First-principles data

OFR2 predicts that SrMnGe [P4/nmm] (uniaxial strain ∥ [001]: +1%) has a mean density of states in a window of roughly ±0.2 eV centred on E_F of 0.596 states/eV per atom, a near-E_F spin polarization of -39.92 % and a highest spin magnetic moment among all atomic sites of 2.491 μB. In experiments on unstrained SrMnGe (P4/nmm), the ordered moment is 3.29 μB (for Mn, at a low temperature, by neutron diffraction).

r²SCAN-L predicts that TiO₂ [Ibam] (remark: doubtful: it relaxed to a cell whose proportions differ from the given one's by over 8%) has an atomic volume of 17.0 Å3/atom. Experimentally, TiO2 (P42/mnm) has a volume of 10.39 Å³/atom (diffraction).

r2SCAN meta-GGA predicts that GaAl3B2Sb6 [P3m1] has a density of 4.895 g/cm³, a mean NN distance of 2.482 Å, a unit cell dimension a of 4.151 Å, a c-axis lattice parameter of 20.52 Å and an average Sb-site bond length (first coordination sphere) of 2.548 Å.

DFT (PBEsol) predicts that Ta8MnMo [P-1] has a mean density of states in a window of roughly ±0.2 eV centred on E_F of 0.917 states/eV per atom.

DFT (PBEsol) predicts that Si₅CGe₄ [I4̄m2] (+1.2% [110]/[001] shear strain) has a lowest Γ-point phonon frequency excluding acoustic modes (imaginary reported as negative) of 72.47 cm^-1.

AM05 gives LaPdSi [P-6m2] (-2.4% uniaxial strain along [1-100]) an atomic volume of 21.6 Å3/atom.

rVV10 gives Ti3S4Se2 [P3m1] an atomic volume of 20.6 Å3/atom.

HSE06 hybrid DFT predicts that ordered SnCl₁.₅Br₀.₅ [Cmcm] has a calculated direct band gap of 3.574 eV.

DFT (PBEsol) predicts that HfAl₂Si [I4̄m2] (remark: doubtful) has a Drude plasma energy ħω_p along the c axis of 3.101 eV.

PBEsol on HSE06 bands + spin-orbit coupling predicts that ordered AlP₀.₅Sb₀.₅ [P3m1] ((0001) biaxial strain, ε = +3%) has a directionally averaged electron mobility at room temperature of 1511 cm²/(V s), an average electron mobility in the strained plane at room temperature of 1612 cm²/(V s), a cross-plane electron mobility (normal to the strained plane, 300 K) of 1308 cm²/(V s), a Tr(μ_h)/3 at room temperature of 475.2 cm²/(V s), a ⟨μ_h⟩ in the strained plane (300 K) of 642.9 cm²/(V s) and a μ_h (300 K, perpendicular to the strained plane) of 139.7 cm²/(V s).

BEEF-vdW predicts that HfSn₂PtS₈ [C2/m] ((100) biaxial strain, ε = -1.5%) has an atomic volume of 23.1 Å3/atom.

DFT (PBEsol) predicts that Cu2In3 [P-3m1] (on the lattice of Ni2In3) has a calculated E_g of 0.00 eV.